Simulation summary

We ran r2SCAN on chromium(III) oxide chloride (No. 59) and found that its volume is 16.6 Å³/atom.
We ran r2SCAN+D3 on B33 HfPt (No. 63) and found that its volume is 18.4 Å³/atom. In experiments on HfPt (Pm-3m), the volume is 16.85 Å³/atom (diffraction).